At the HSE03+SOC level, GeLu2MoO8 in I-4, No. 82 shows a theoretical bandgap energy of 3.7 eV.
At the PBEsol0 level, chalcopyrite zinc silicon phosphide shows a theoretical Eg^dir of 2.561 eV. Experimentally, ZnSiP2 (I-42d) has a smallest direct gap of 3.03 eV (80 K, thermoreflection).
According to HISS, CdHg3Se3Te in Cm, No. 8 has a theoretical bandgap energy of 0.6 eV.
According to PET-OMAD-S (machine-learned potential), the W-Nb compound W2Nb in Cmcm, No. 63 (remark: without LO-TO splitting) has an ω_max(Γ) of 246 cm⁻¹.
At the DFT (PBEsol) level, the W-Mo compound WMo3 in P4/nmm, No. 129 shows an atomic volume of 15 Å3/atom.
According to r2SCAN meta-GGA, ClInO3Sr2 in P4/nmm, No. 129 has a density ρ of 5.079 g/cm^3, an average nearest-neighbor distance ⟨dNN⟩ of 2.334 Å, a lattice constant a of 4.130 Å, a length of lattice vector c of 14.31 Å and a mean radius of the first coordination shell around the strontium site of 2.540 Å.
According to GAM, In6P3SbAs2 in C2/m has an average DOS within approximately ±0.4 eV of the Fermi level of 0.481 states/eV per atom.
According to DFT (PBEsol), Sn2SiGe5 in Cm (+2% biaxial strain in the (001) plane) (remark: without LO-TO splitting) has an ω_max(Γ) of 356 cm⁻¹.
According to DFT-LDA, the manganese hafnium chloride MnHfCl6 in R-3, No. 148 has a largest local spin magnetic moment μ_spin of 4.364 Bohr magnetons.
According to optB88-vdW, OsAsSe in P21/c has an atomic volume of 19 Å3/atom.
According to r2SCAN meta-GGA, AsCu2PSi2Zr2 in P4mm, No. 99 has an ab-plane electron-phonon resistivity at 300 K of 13.25 μΩ-cm, a phonon contribution to the c-axis resistivity at 300 K of 39.61 μΩ-cm, an electron-phonon coupling constant λ of 0.172 and a 300 K electron mean free path of 19.68 nm.
According to PET-MAD-S 1.6 (machine-learned potential), the sodium lanthanum telluride NaLaTe2 in R-3m, No. 166 has an atomic volume of 34 Å3/atom.
At the HSE12 level, magnesium thioaluminate in P-42m, No. 111 shows a theoretical Eg^dir of 4.548 eV. Experiment gives MgAl2S4 (Pnma) a band gap of 4.14 eV (single crystal, 300 K, optical energy gap).
According to MS-PBEl, Cu2GeHgS2Te2 in Fmm2, No. 42 has an average DOS within approximately ±0.2 eV of the Fermi level of 0.092 states/eV per atom.
At the HSE06 hybrid DFT level, the indium gallium aluminum antimonide In2GaAl2Sb5 in I-4m2, No. 119 shows a theoretical Eg^dir of 0.975 eV.
According to r2SCAN meta-GGA, the magnesium zinc oxide MgZn5O6 in P-3m1, No. 164 (+0.5% uniaxial deformation along [0001]) has a lattice constant a of 3.008 Å, a length of lattice vector c of 14.81 Å, a density ρ of 6.401 g/cm^3, an average nearest-neighbor distance ⟨dNN⟩ of 2.126 Å, a shortest O nearest-neighbour distance of 2.104 Å and a maximum distance from O to its first-shell neighbors of 2.143 Å.